Within LDA, Sn4SiS4Se6 [P3m1, #156] (remark: doubtful: the gap is so narrow that the bands may be crossed or inverted) is found to have a theoretical smallest direct gap of 0.545 eV. Measurements on Bi2S3 (Pnma) find a volume of 25.11 Å³/atom (diffraction). Within r²SCAN+D3(BJ), orthorhombic Bi2S3 is found to have a volume of 25.0 Å³/atom. Li12As2BiP [Imm2] (-3.6% uniaxial strain along [010], other dimensions held) was studied in PBE0-1/3, where its theoretical band gap equals 1.90 eV. GeSb4S7 [P-3m1, #164] (+1.5% biaxial strain in (0001), no Poisson relaxation) was studied in HSE, where its electron effective mass equals 0.23 m_e. Within SevenNet-l3i5 (machine-learned potential), TaNb2VSi4 [Pmmm, #47] (P = 12 GPa) (remark: doubtful: it relaxed to a cell whose proportions differ from the given one's by over 8%) is found to have a volume of 14.4 Å³/atom. Within PET-MAD-S 1.6 (machine-learned potential), AlAg2NaH6 [Fm-3m, #225] is found to have a lowest optical phonon at the zone centre (negative if imaginary) of -895.3 cm⁻¹. Within vdW-DF2, PbCoMg [P4/nmm, #129] is found to have a volume of 21.0 Å³/atom. Within rev-vdW-DF2, IrTi5 [C2/m, #12] is found to have a density of states within about 0.2 eV of the Fermi level of 1.467 states/eV per atom.